compound	symmetry	case	theory	remark	result	observed
Nb₃Ir₂PdZnIn₂	Amm2	-	r²SCAN	-	calculated density 11.74 g/cm^3; average nearest-neighbour interatomic distance 2.695 Å; lattice parameter along the a axis 2.958 Å; unit cell dimension b 13.18 Å; c lattice constant 7.726 Å; mean bond length between the Nb site and its 13 nearest neighbours 2.931 Å	-
Ti5WMn4	P4/mmm	at 8 GPa	GGA-PBEsol	-	DOS within ~0.2 eV of EF 1.086 states/eV per atom	-
ZnSe	P6₃/mmc	-	r²SCAN	-	calculated density 6.321 g/cm^3; average nearest-neighbour interatomic distance 2.667 Å; lattice parameter along the a axis 3.780 Å; c lattice constant 6.128 Å; minimum Zn–neighbor distance d_min 2.667 Å	ZnSe (F-43m): density 5.266 g/cm³
Nb₈Cd	I4/mmm	-	r²SCAN	-	calculated density 8.632 g/cm^3; average nearest-neighbour interatomic distance 2.842 Å; lattice parameter along the a axis 9.843 Å; c lattice constant 3.398 Å; mean bond length between the Cd site and its 14 nearest neighbours 3.091 Å	-
RhCo2Ir2Al5	P4/mmm	on the lattice of RhCo2Ni2Al5	MACE-MPA-0 (machine-learned potential)	-	bulk modulus B0 298 GPa	-
RbFeF6	R-3m	spins 120° spiral	HSE	-	calculated band gap 3.65 eV	-
trigonal Se	P3₁21	+4.5% shear strain between [11-20] and [0001]	GGA-PBEsol	-	me* 0.29 m_0	-
C₂H₁₂F₆N₆Ti	C2/m	+2.4% biaxial strain in the (001) plane, other dimensions held	r2SCAN+rVV10	-	energy difference ΔE with respect to the unstrained lattice 2.900 meV per atom; average in-plane stress (σxx + σyy)/2 (tensile > 0) 1.907 GPa	-
C₇H₈S	P2₁	at 4 GPa	r2SCAN+rVV10	-	mh* (harmonic average over directions) 8.500 m_0	-
CaLa₅S₈	I4̄	-	PET-OMat-S (machine-learned potential)	-	average volume per atom 23.7 A^3/atom	-
LiScPdGe	P4/nmm	-	PET-OMat-S (machine-learned potential)	-	average volume per atom 17.0 A^3/atom	-
AgTmSe₂	R3̄m	on the lattice of NaTmSe2	GGA-PBEsol	-	magnetization M 0.45 Bohr magnetons per atom	-
Zr₃IrPdIn₃	P6̄	-	MS-B86bl	-	DOS within ~0.2 eV of EF 0.419 states/eV per atom	-
Li₃ScAs₂	P3̄m1	-	HSE	-	elastic constant C33 123.7 GPa; elastic constant C44 52.01 GPa; ν_VRH 0.178; vL (polycrystal) 5.881 km s⁻¹; shear sound speed (polycrystalline) 3.681 km s⁻¹; Debye temperature from elastic constants 480.5 K	-
GePbC	I-4m2	-	PET-OMAD-S (machine-learned potential)	-	enthalpy of formation 0.89 eV/atom	-
Pb₂Lu₂O₅	P4/mmm	-	r²SCAN	doubtful: the cell is unstable against strain in DFT	elastic constant C11 108.4 GPa; elastic constant C12 206.3 GPa; elastic constant C13 74.12 GPa; elastic constant C33 133.9 GPa; elastic constant C44 24.27 GPa	-
Ca₂MnGeSi₂	Fddd	-	GGA-PBE	-	magnetization M 0.58 Bohr magnetons per atom	-
Pb5S2SeTe2	I4mm	+0.8% biaxial strain in the (110) plane	HSEsol	-	calculated band gap 0.91 eV	-
C₁₀H₆Ga₂F₄N₄	C2/m	-1.5% uniaxial strain along [001]	r2SCAN+D3(BJ)	-	average volume per atom 11.7 A^3/atom	-
Mn₄Fe₂PbSn	P4̄m2	-	GGA-PBEsol	not the ground state; doubtful: the cells may be in different spin or electronic states, so their differences needn't come from the stated change	enthalpy of formation 0.33 eV/atom	-
ZrPd2CoSi4	Pm	-	GGA-PBEsol	-	DOS within ~0.2 eV of EF 0.359 states/eV per atom	-
C4H2N2Te4	P21/c	at 4.5 GPa	r2SCAN+rVV10	-	average volume per atom 15.8 A^3/atom	-
SrPdTl	P6̄2m	-	r²SCAN	-	enthalpy of formation -0.59 eV/atom	-
AuTaF₆	R3̄	-	r²SCAN	-	average volume per atom 16.0 A^3/atom	-
Mn₃Ge	P6₃/mmc	at 4 GPa	LDA	-	magnetization M 0.90 Bohr magnetons per atom	Mn3Ge (D0_22, I4/mmm) at ambient pressure: saturation moment per atom 0.23 μB (298 K, composition Mn3.4Ge)
Rh₇Tl	Fm3̄m	-	GGA-PBEsol	-	DOS within ~0.2 eV of EF 1.106 states/eV per atom; G_VRH 128.1 GPa; Young's modulus (Voigt–Reuss–Hill average) 329.1 GPa; elastic constant C11 371.3 GPa; elastic constant C12 197.2 GPa; elastic constant C44 165.9 GPa	-
SnVS₃Se	Pm	-	r2SCAN+rVV10	-	average volume per atom 21.5 A^3/atom	-
Nd₂InNO₃	I4mm	-	PBEsol+U+SOC	-	magnetization M 0.82 Bohr magnetons per atom	-
FeCo2Ga	P4/mmm	-	PET-OMat-S (machine-learned potential)	-	enthalpy of formation -0.18 eV/atom	FeCo2Ga (Fm-3m): formation enthalpy -103 kJ/mol (give or take 0.027, at 298 K, by direct synthesis calorimetry)
NaAu₃ZrTe₄	Imm2	-	vdW-DF3-opt2	-	average volume per atom 30.5 A^3/atom	-
Sr₂MgSe₃	Immm	-	SCAN+rVV10	doubtful	me* 0.39 m_0	-
C₁₀H₁₆O₅	P1	at 0.5 GPa	PET-OMAD-S+D3(BJ) (machine-learned potential)	without LO-TO splitting	highest-frequency Γ mode without LO–TO splitting 3252 1/cm	-